Calculations on the (110) surface of Fe5Co3PdNi in P4mm (7.6 Å film) with DFT (r2SCAN) yield a net magnetic moment μ of 2.18 Bohr magnetons per atom.
Calculations on MnVCrWO8 in Cmm2 with DFT (r2SCAN) yield a net magnetic moment μ of 0.67 Bohr magnetons per atom.
Calculations on a (010)-oriented monoclinic Fe-Ni compound Fe5Ni surface in C2/m, #12 (14.6 Å film) with vdW-DF2 (remark: not the ground state) yield a net magnetic moment μ of 1.17 Bohr magnetons per atom.
With DFT (PBEsol), we obtain for a slab model of the (001) surface of chromium phosphide (CrP4) (about 11 Å thick, with As for the outermost P) a net magnetic moment μ of 0.15 Bohr magnetons per atom.
With DFT (PBEsol), we obtain for a slab model of the (001) surface of cobalt selenide (CoSe2) (about 10 Å thick, with S for the outermost Se) a net magnetic moment μ of 0.10 Bohr magnetons per atom.
With DFT (LDA), we obtain for the (100) surface plane of tetragonal yttrium manganese iron silicide (YMnFeSi2) in I-4m2, #119 (5.8 Å film) a net magnetic moment μ of 0.67 Bohr magnetons per atom.
Calculations on thortveitite-type Mn2As2O7 with hybrid DFT (HSE06) (remark: not the ground state) yield a net magnetic moment μ of 0.91 Bohr magnetons per atom.
With DFT (r2SCAN), we obtain for monoclinic Cu-Ti compound Cu8Ti3 in C2/m, #12 a net magnetic moment μ of 0.12 Bohr magnetons per atom.
Calculations on the (100) surface of CrAu8 in I4/mmm (8.6 Å film) with DFT (r2SCAN) yield a net magnetic moment μ of 0.48 Bohr magnetons per atom.
Calculations on Co4InO8 in F-43m with DFT (r2SCAN) yield a net magnetic moment μ of 0.08 Bohr magnetons per atom.
Calculations on an atomically thin sheet of monoclinic lead manganese iodide (PbMn2I6) in C2/m, #12 (1 layer) with MS0 yield a net magnetic moment μ of 1.11 Bohr magnetons per atom.
With TM, we obtain for Hf2ZrCrN4 in Pmmm a net magnetic moment μ of 0.33 Bohr magnetons per atom.
With DFT (r2SCAN), we obtain for tetragonal KNaGdTaO5 in P4/nmm, #129 a net magnetic moment μ of 0.78 Bohr magnetons per atom.
With DFT (LDA), we obtain for a (110)-oriented tetragonal Ir-Ni compound IrNi3 surface in P4/mmm, #123 (11.0 Å film) a net magnetic moment μ of 0.27 Bohr magnetons per atom.
Calculations on cubic Mn-Fe-Ni-Ga compound MnFeNiGa in F-43m, #216 with PBEsol+SOC yield a net magnetic moment μ of 1.00 Bohr magnetons per atom. Experimentally, it has a saturation moment per atom of 0.8625 μB (5 K, SQUID magnetometry).
With DFT (r2SCAN), we obtain for a slab model of the (110) surface of Fe-Ir-Al compound Fe4IrAl5 (about 8 Å thick, with In for the outermost Al) a net magnetic moment μ of 1.00 Bohr magnetons per atom.
Calculations on a (11-20)-oriented trigonal KGeVCl6 surface in P312, #149 (13.0 Å film) with DFT (r2SCAN) yield a net magnetic moment μ of 0.22 Bohr magnetons per atom.
Calculations on a slab model of the (110) surface of Co-Pt-Al compound Co2PtAl3 (about 8 Å thick (on the ordered crystal's own axes), with Si for the outermost Al) with hybrid DFT (HSE06) yield a net magnetic moment μ of 0.35 Bohr magnetons per atom.
Calculations on tetragonal Np-Rh-In compound Np2Rh2In in P4/mbm, #127 with hybrid DFT (HSE06) yield a net magnetic moment μ of 1.37 Bohr magnetons per atom.
Calculations on the (11-20) surface of FeCo3Pd2 in P3m1 (7.8 Å film) with DFT (PBEsol) yield a net magnetic moment μ of 1.48 Bohr magnetons per atom.
With DFT (PBEsol), we obtain for the (100) surface of ThCo2P2 in P4/nmm (6.0 Å film) a net magnetic moment μ of 0.00 Bohr magnetons per atom.
With DFT (r2SCAN), we obtain for a (110)-oriented tetragonal Fe-Rh-Al compound FeRhAl2 surface in P4/mmm, #123 (4.1 Å film) a net magnetic moment μ of 0.60 Bohr magnetons per atom.
With DFT (LDA), we obtain for rhombohedral nickel lead fluoride (NiPbF6) in R-3, #148 a net magnetic moment μ of 0.25 Bohr magnetons per atom.
With SCAN+rVV10, we obtain for the (100) surface of FePt2Ga in I4/mmm (7.8 Å film) a net magnetic moment μ of 0.87 Bohr magnetons per atom.
With DFT (LDA), we obtain for a (001)-oriented triclinic Fe-Co-Ni compound FeCo4Ni7 surface in P-1, #2 (12.0 Å film) a net magnetic moment μ of 1.14 Bohr magnetons per atom.
With DFT (r2SCAN), we obtain for tetragonal MoWCoNi4Cu in I4mm, #107 a net magnetic moment μ of 0.50 Bohr magnetons per atom.
With MS-PBEl, we obtain for tetragonal Ti-Fe-Co-Zn compound Ti3FeCoZn in I4/mmm, #139 a net magnetic moment μ of 0.16 Bohr magnetons per atom.
Calculations on the (100) surface of DyCu2Si2 in I4/mmm (3.9 Å film) with DFT (PBEsol) yield a net magnetic moment μ of 0.95 Bohr magnetons per atom.
Calculations on the (001) surface of NaMoF6 in Fm-3m (4.2 Å film) with DFT (r2SCAN) yield a net magnetic moment μ of 0.12 Bohr magnetons per atom.
Calculations on the (10-11) surface plane of rhombohedral magnesium chromium oxide (MgCrO3) in R-3, #148 (8.2 Å film) with DFT (PBEsol) yield a net magnetic moment μ of 0.40 Bohr magnetons per atom.
With DFT (PBEsol), we obtain for cubic magnesium vanadium sulfide (MgV4S8) in F-43m, #216 a net magnetic moment μ of 0.45 Bohr magnetons per atom.
With DFT (r2SCAN), we obtain for a (110)-oriented cubic W-Mo-Cr compound WMo2Cr surface in F-43m, #216 (6.5 Å film) (remark: doubtful) a net magnetic moment μ of 0.45 Bohr magnetons per atom.